Computed values

MS2 run on AuInSn2 in P4/mmm, #123 finished: volume = 23.3 Å³ per atom
r2SCAN+rVV10 run on Cs3RbPd2Se4 in C2 (remark: doubtful: it includes the strain energy of another functional's geometry) finished: energy of formation = -1.06 eV per atom
LDA run on Ca4La2AlInO2 in I4/mmm, #139 finished: volume = 22.7 Å³ per atom
r2SCAN run on Sc2RuMg2 in I4/mmm, #139 finished: density = 3.855 g/cm³, mean distance to the nearest neighbour = 2.887 Å, lattice constant a = 3.242 Å, lattice constant c = 19.63 Å, mean distance from the Mg site to its 14 nearest neighbours = 3.341 Å
r2SCAN+D3(BJ) run on lanthanum dibromide (LaBr2) in R3m, #160, +2.4% biaxial strain in the (0001) plane finished: mean Fermi velocity = 0.964 10⁵ m/s, energy relative to the unstrained cell = 7.231 meV/atom, mean in-plane stress, positive in tension = 1.312 GPa
r2SCAN run on Mg4SSe2Te in P-4m2, #115 finished: volume = 26.9 Å³ per atom
MACE-MPA-0 (machine-learned potential) run on NbCuAl in P6_3/mmc, #194 finished: energy of formation = -0.18 eV per atom
N12 run on D022 VNi3 in I4/mmm, #139 finished: theoretical band gap = 0.00 eV
LDA run on Ba2RuTaO6 in Fm-3m finished: density of states within about 0.2 eV of the Fermi level = 0.445 states/eV per atom, spin polarisation near the Fermi level = -44.96 %, largest spin moment on one atom = 0.619 μB
LDA run on Cu3Al in I4/mmm (remark: without LO-TO splitting) finished: top optical phonon = 324 cm⁻¹
r2SCAN run on Li2TlBiI4Br2 in P1, #1 (remark: without LO-TO splitting) finished: top optical phonon = 221 cm⁻¹
r2SCAN run on KBrF2 in P6_3/mmc, #194, on the lattice of RbBrF2 finished: mean electronic relative permittivity = 2.021, long-wavelength refractive index (mean over directions) = 1.422, birefringence (extraordinary less ordinary index) = 0.208
PBEsol run on GaAlBAs3 in P3m1, #156 finished: volume = 19.7 Å³ per atom
PBEsol run on Ag2GaBSSe3 in P1, #1, +1% biaxial strain in the (001) plane (remark: without LO-TO splitting) finished: top optical phonon = 600 cm⁻¹
r2SCAN run on chalcopyrite zinc germanium arsenide, +1.2% biaxial strain in the (110) plane finished: volume = 22.9 Å³ per atom [expt.: unstrained ZnGeAs2 (I-42d): volume 22.40 Å³/atom (diffraction)]
r2SCAN run on MgZn3STe3 in Pm, #6 finished: volume = 27.3 Å³ per atom